Q: What does PBE give for InLaSeTe (R3m)?
A: The volume is 34.9 Å³ per atom.

Q: What does Stillinger-Weber (force field) give for wurtzite zinc monoselenide (biaxial ε∥ = -2.4%, (10-10) plane)?
A: The volume is 22.2 Å³ per atom.
Experiment gives unstrained ZnSe (P63mc) a volume of 22.39 Å³/atom (diffraction).

Q: What does MEAM (force field) give for Cu5Pt (C2/m) (+0.5% [001] uniaxial strain)?
A: The volume is 12.5 Å³ per atom.

Q: What does PBE give for CGe3 (P-4m2)?
A: The volume is 17.6 Å³ per atom.

Q: What does MACE-MPA-0 (machine-learned potential) give for Mo2W (Fmmm)?
A: The volume is 15.8 Å³ per atom.

Task: estimate the r2SCAN result for Cd7Si (P4/mmm).
Answer: volume 21.2 Å³ per atom

Task: estimate the PBEsol result for Cs2AgInCl6 double perovskite (Fm-3m).
Answer: volume 28.0 Å³ per atom
Measurements on it find a volume of 28.68 Å³/atom (213 K, diffraction).

Q: What does PET-OMat-S (machine-learned potential) give for NaCrMoS4 (P2/m)?
A: The volume is 20.3 Å³ per atom.

Task: estimate the PBEsol result for GeMg2O6Ti (R3) (P = 5 GPa).
Answer: volume 9.7 Å³ per atom

Task: estimate the PBE result for Al2BaO6Sn (R32).
Answer: volume 11.5 Å³ per atom

Task: estimate the PBE result for ordered Ti0.25Zr0.75O2 (Pmm2).
Answer: volume 11.4 Å³ per atom

Q: What does PBEsol+D3 give for MgCdZn2O4 (Amm2) (+1.2% biaxial strain in the (001) plane)?
A: The volume is 13.3 Å³ per atom.

Task: estimate the r2SCAN result for BiPtSb (R3) (biaxial ε∥ = -0.5%, (0001) plane).
Answer: volume 24.3 Å³ per atom

Q: What does PBE give for Cu4In3Sn (Pmm2)?
A: The volume is 18.3 Å³ per atom.

Task: estimate the MACE-MPA-0 (machine-learned potential) result for PbSiSn2 (P3m1) (P = 4.5 GPa).
Answer: volume 29.7 Å³ per atom

Task: estimate the SevenNet-l3i5 (machine-learned potential) result for Br3Ca2PSn (P4/mmm) (+0.75% [100] uniaxial strain).
Answer: volume 29.7 Å³ per atom

Q: What does rev-vdW-DF2 give for ZnPbS2 (P4mm) (at 1 GPa)?
A: The volume is 22.1 Å³ per atom.

Task: estimate the PBEsol result for HfO6SnSr2 (P4/mmm) (P = 5 GPa).
Answer: volume 13.2 Å³ per atom

Q: What does PBE give for GeSe6SiSn (P2)?
A: The volume is 37.5 Å³ per atom.

Task: estimate the LDA result for Se4SnTi (P3m1) (P = 1.5 GPa).
Answer: volume 21.8 Å³ per atom

Task: estimate the PET-OMat-S (machine-learned potential) result for AuMnSb (P4/nmm).
Answer: volume 22.1 Å³ per atom
In experiments on AuMnSb (F-43m), the volume is 21.58 Å³/atom (diffraction).

Task: estimate the PBEsol result for GeNiSi (F-43m).
Answer: volume 14.2 Å³ per atom

Q: What does LDA give for niobium(IV) bromide (C2/m)?
A: The volume is 26.1 Å³ per atom.
In the lab, it shows a volume of 28.93 Å³/atom (298 K, diffraction).

Task: estimate the SevenNet-l3i5+D3(BJ) (machine-learned potential) result for corundum-type gallia (P = 6 GPa).
Answer: volume 9.6 Å³ per atom
In experiments on Ga2O3 (C2/m) at ambient pressure, the volume is 10.44 Å³/atom (273 K, diffraction).

Task: estimate the PBEsol result for γ′-AlPt3.
Answer: volume 14.5 Å³ per atom

Q: What does GFN1-xTB (tight binding) give for NbWS3Se (P3m1) (-2% biaxial strain in the (0001) plane)?
A: The volume is 16.5 Å³ per atom.

Q: What does EAM (force field) give for Ag3W4 (Fmm2) (-1.5% [001] uniaxial strain)?
A: The volume is 16.7 Å³ per atom.

Q: What does r2SCAN give for Al3Cu (Cmmm)?
A: The volume is 14.6 Å³ per atom.

Task: estimate the PBEsol result for ordered Cs0.5Rb0.5BiF4 (P2/m).
Answer: volume 18.9 Å³ per atom

Task: estimate the Tersoff (force field) result for Ge2Si3 (C2/m) (-2% biaxial strain in the (001) plane).
Answer: volume 20.5 Å³ per atom

Task: estimate the PBE+D3(BJ) result for HfZrS4 (P-3m1) (+3% biaxial strain in the (0001) plane).
Answer: volume 22.7 Å³ per atom

Task: estimate the r2SCAN result for scandium orthotantalate (Cmc21).
Answer: volume 12.7 Å³ per atom